Crystal; Symmetry; System; Theory; Remark; Result; observed
cubic Cd3GaN; No. 221; -; r²SCAN; without LO-TO splitting; highest optical phonon frequency at Γ 375 cm^-1; -
tetragonal VO; No. 139; at 2 GPa; GGA-PBE; -; "average DOS within approximately ±0.4 eV of the Fermi level 0.570 states/eV per atom; maximum local spin moment 1.726 Bohr magnetons"; -
Ga2ScN3; P3m1; -; HSE06; -; theoretical lowest direct bandgap 3.289 eV; -
CuCd; Pm-3m; -; GGA-PBEsol; -; "average DOS within approximately ±0.2 eV of the Fermi level 0.255 states/eV per atom; average vF 14.00 10⁵ m/s"; -
Sn3Se5S; -; two-dimensional crystal; HSE06@PBE; -; theoretical lowest direct bandgap 1.908 eV; -
GeSi2N4; Pm; -0.75% biaxial strain in the (010) plane; HSE06@PBE; -; theoretical lowest direct bandgap 5.221 eV; -
rock-salt AgBr; Fm-3m; at 1.5 GPa; GFN1-xTB (tight binding); -; volume per atom 24.5 Å³/atom; AgBr (Fm-3m) at ambient pressure: volume = 24.07 Å³/atom (diffraction)
beta-InSe; -; -3% biaxial strain in the (0001) plane; PBE+D3(BJ); -; average electron effective mass 0.10 m₀; unstrained InSe (phase not stated): electron mass = 0.143 m_e
monoclinic HfZrNi2Si4; No. 6; -; GGA-PBEsol; -; formation energy per atom -0.69 eV per atom; -
thiospinel CuRh4FeS8; -; -; MACE-MPA-0 (machine-learned potential); -; formation energy per atom -0.43 eV per atom; -
monoclinic KCoSiO4; No. 9; -; PBE+U; -; maximum local spin moment 3.060 Bohr magnetons; -
Ag9InSn2; P2; -; GGA-PBEsol; doubtful; average nearest-neighbour interatomic distance 2.881 Å; -